DFT results

Calculations on columbite MgNb2O6 with strained cells' levels (r²SCAN, without spin-orbit coupling) yield a CBM deformation potential E_def of 0.9 eV.

With G0W0 from r²SCAN, we obtain for orthorhombic NdBO3 (remark: 4f levels left out) a theoretical lowest direct QP bandgap (G0W0, before subtracting the exciton binding energy) of 7.61 eV.

With r2SCAN meta-GGA, we obtain for a (11-23) slab of Fe7Co (R-3m) a surface formation energy of 2.7 J/m^2.

Calculations on Sc5SeS4 (R-3m) with r2SCAN meta-GGA yield a volume of 18 Å3/atom.

Calculations on a (150) slab of BaSrZnP2 (Cmc2_1) with r²SCAN+rVV10 yield a surface formation energy of 0.9 J/m^2.

With r2SCAN meta-GGA, we obtain for Zr3Te2 (I4/mmm) a width of the photon-energy range with indefinite permittivity of 0.00 eV, a CIELAB chroma of 4, a color coordinate L* of 70, an a* (+ red, − green) of -3, a b* of -3 and a lowest plasma energy Ep over electric-field directions of 1.48 eV.

Calculations on the (10-10) surface of NiAuGe2 (P-3m1) (no spin) with r2SCAN meta-GGA yield a surface formation energy of 1.0 J/m^2.

With r²SCAN+U, we obtain for monoclinic wolframite-type CuWO4 (P2/c) a shear elastic modulus of 59 GPa and an elastic modulus of 156 GPa.

With r2SCAN meta-GGA, we obtain for a (111) slab of antifluorite Na2Te a surface formation energy of 0.2 J/m^2.

Calculations on Ni3As2 (Pm) (spin polarisation off) with r2SCAN meta-GGA yield a formation energy of -0.2 eV/atom.

Calculations on Zn8TeS7 (F-43m) with HSE06 hybrid DFT yield a theoretical electronic band gap of 2.5 eV.

Calculations on a (0001) slab of Hf2Se (P6_3/mmc) with r²SCAN+rVV10 yield a surface formation energy of 1.5 J/m^2.

Calculations on KCu4Se3 (P4/mmm) with r2SCAN meta-GGA yield a magnetization M of 0.0 μB/atom.

Calculations on ScTiN2 (R-3m) with r²SCAN+DMFT at 600 K with no U on the anions yield a DMFT optical conductivity integrated up to 0.5 eV, normalized to the band-structure value of 97 %, a visible light transmittance of a 10 nm metal film (DMFT) of 75 %, a DMFT solar absorptance of a flat surface of 44.6 %, an α(5000 nm) from DMFT of 55.0 per μm, a R(5000 nm) from DMFT of 96 % and a theoretical paramagnetic-state gap in the dynamical mean-field theory calculation of optical properties of 0.0 eV.

Calculations on Ni3Pb2S2 (R-3m) with r2SCAN meta-GGA yield a crystal density of 8.69 g/cc, an energy above the lowest-energy combination of other phases of 7 meV atom⁻¹ and a Fermi-level density of states of 0.46 per eV per atom. In the lab, Ni3Pb2S2 (R-3m) shows a density of 8.867 g/cm³ (shandite, β, 298 K, X-ray density).

Calculations on Mn2Sb2O7 (Fd-3m) with r2SCAN meta-GGA yield a crystal density of 5.89 g/cc, an energy above the lowest-energy combination of other phases of 87 meV atom⁻¹ and a cohesive energy of 4.51 eV/atom.

With HSE06 hybrid DFT, we obtain for Y2MoO6 (C2/c) a theoretical minimum vertical gap between the valence and conduction bands of 3.44 eV.

Calculations on Ta3Se2 (I4/mmm) with vdW-DF3-opt2 yield a volume of 19 Å3/atom.

With r²SCAN+rVV10 with independent particles and HSE06's gap, at 589 nm, we obtain for K2AgRhBr6 (P-3m1) a birefringence at 589 nm (if below the direct band gap) of 0.030 and a refractive index at 589 nm (for photon energies below the direct gap) of 2.11.

With r²SCAN+rVV10, we obtain for KCuZnTe2 (I-4m2) (remark: without LO-TO splitting) a highest phonon wavenumber at q = 0 (without LO–TO splitting) of 187 1/cm.

With r2SCAN meta-GGA, we obtain for HfZnAl (Imma) a crystal density of 9.07 g/cc, an energy above the lowest-energy combination of other phases of -6 meV atom⁻¹, a cohesive energy of 4.24 eV/atom and a Fermi-level density of states of 0.51 per eV per atom.

With r2SCAN meta-GGA, we obtain for Mg6IrBi2 (P-62m) a shear elastic modulus of 9 GPa and an elastic modulus of 26 GPa.

Calculations on geikielite (MgTiO3) with HSE06 hybrid DFT (remark: without LO-TO splitting) yield a highest phonon wavenumber at q = 0 (without LO–TO splitting) of 727 1/cm. In experiments on it, the highest zone-centre phonon is 714 cm⁻¹ (powder, 293 K, Raman spectroscopy).

Calculations on a (0001) slab of CaGdO2 (R-3m) with r2SCAN meta-GGA yield an electron work function of 3.5 eV.